formula, space group, system, method, remark, result, experiment
GeCdZn2O4, "Pm, monoclinic", -, optB88-vdW, -, atomic volume 13.2 A^3/atom, -
NaLaTi2O6, "Amm2, orthorhombic", -, DFT-LDA, doubtful: it includes the strain energy of another functional's geometry, E_form -3.39 eV per atom, -
wurtzite AlP, "P63mc, hexagonal", -, DFT (PBE), -, "D_calc 2.299 g/cm³; nearest-neighbor distance averaged over all atoms 2.384 Å; lattice constant a 3.891 Å; c-axis length 6.387 Å; ⟨dNN⟩ (P site, 4-fold coordination) 2.387 Å", "AlP (cubic, F-43m): density 2.4 g/cm³ (300 K)"
rhombohedral LaCrO3, -, -, revPBE, -, highest spin magnetic moment among all atomic sites 2.185 μ_B, "LaCrO3 (Pnma): ordered moment 2.8 μB (powder, for Cr, neutron diffraction)"
Pt3Zn3Sn2, "Pmm2, orthorhombic", -, DFT (r2SCAN), -, lattice constant a 4.806 Å; cell length b 5.982 Å; c-axis length 4.643 Å; D_calc 12.68 g/cm³; nearest-neighbor distance averaged over all atoms 2.650 Å; distance from tin to the closest atom in its first coordination shell 2.698 Å, -
CaPd5, "P6/mmm, hexagonal", -, rVV10, -, density of electronic states g(E) within roughly 0.2 eV on either side of the Fermi level 0.941 states/eV per atom, -
Heusler TiCo2Sn, -, -, optB88-vdW, -, total magnetic moment per atom 0.50 μB/atom, saturation moment per atom 0.49 μB (full Heusler)
Ge3SiO8, P2/m, -, rSCAN, -, electron band mass 0.30 m0, -
Co, Fm-3m, -, DFT (PBE), -, density of electronic states g(E) within roughly 0.2 eV on either side of the Fermi level 1.140 states/eV per atom; mean Fermi velocity ⟨vF⟩ 3.850 10⁵ m/s; spin polarization near the Fermi level -73.31 %; highest spin magnetic moment among all atomic sites 1.707 μ_B, "Co (cubic close-packed (fcc), nanocrystalline, Fm-3m): ordered moment 1.8 μB (film, 21.6 nm, for Co, 300 K, SQUID magnetometry)"
ZrTiO4, I-4m2, -1% biaxial strain in the (001) plane, DFT (PBEsol), -, lowest zone-centre optic mode frequency (negative when imaginary) -84.62 1/cm; average high-frequency dielectric constant 5.577, -
LuGaAl2O6, "R3, rhombohedral", (10-10) in-plane biaxial strain of +2.4%, LAK, -, electron band mass 0.38 m0, -
Co2Ni2GeSi3, "Pm, monoclinic", -, SevenNet-l3i5 (machine-learned potential), -, shear modulus (VRH average) 41.38 GPa; VRH Young's modulus 114.8 GPa, -
CdSn2O3, "C2/m, monoclinic", -1.2% uniaxial strain parallel to [010], DFT (PBEsol), -, hole eff. mass (directional harmonic avg.) 1.677 m0, -
V3Fe3Co2, "P-4m2, tetragonal", -, DFT (PBEsol), -, atomic volume 11.3 A^3/atom, -
BaB6, Pm-3m, -2.4% biaxial strain in the (110) plane, PET-OMAD-S+D3(BJ) (machine-learned potential), -, atomic volume 10.3 A^3/atom, unstrained BaB6 (Pm-3m): volume 11.11 Å³/atom (diffraction)
NaLiTaNbO6, "R3, rhombohedral", "(0001) biaxial strain, ε∥ = -2.4%, ε⊥ = 0", DFT (PBE), -, nearest-neighbor distance averaged over all atoms 1.957 Å; distance from lithium to the closest atom in its first coordination shell 2.108 Å; maximum first-shell bond length around lithium 2.234 Å, -
ScAlSi2O7, "C2, monoclinic", (100) in-plane biaxial strain of +1.5%, hybrid DFT (HSE06), -, calculated smallest direct gap 6.515 eV, -
Cd2SSe, "R3m, rhombohedral", "R3m-type order, 50% pairs of dissimilar atoms", SevenNet-l3i5 (machine-learned potential), -, atomic volume 28.0 A^3/atom, -
WMoGe2Si2, "Amm2, orthorhombic", (001) in-plane biaxial strain of +1%, PET-OMAD-S (machine-learned potential), -, strain-induced change in total energy 3.685 meV per atom; average in-plane stress (tensile positive) 4.109 GPa, -
WZrS2Te2, "P-6m2, hexagonal", (0001) in-plane biaxial strain of +1%, DFT-LDA, -, density of electronic states g(E) within roughly 0.2 eV on either side of the Fermi level 0.403 states/eV per atom, -
Al2InGaO6, "P-6m2, hexagonal", -, DFT (PBE), doubtful, hole eff. mass (directional harmonic avg.) 1.892 m0, -
MoVS2Se2, "P-6m2, hexagonal", (0001) in-plane biaxial strain of +0.75%, PBE+D3(BJ), -, total magnetic moment per atom 0.12 μB/atom, -
BAlAsSb, Pmm2, -, DFT-LDA, -, shear modulus (VRH average) 52.97 GPa; VRH Young's modulus 131.2 GPa, -
Li4YTaO6, "C2, monoclinic", -, DFT-LDA, doubtful: it includes the strain energy of another functional's geometry, E_form -2.95 eV per atom, -